DFT results

Within r2SCAN+rVV10, AlNaSe2 in C2/c is found to have a volume per atom of 24.4 Å3/atom. Experiment gives it a volume of 24.88 Å³/atom (diffraction).
Sc5Pt26Te10 in I-4 was studied in r²SCAN, where its volume per atom equals 20.6 Å3/atom.
Within r2SCAN+rVV10, Sc4GeTe4 in P21/m is found to have a volume per atom of 27.0 Å3/atom.
Ga2Ir2La in P4/nmm was studied in r²SCAN, where its volume per atom equals 18.9 Å3/atom.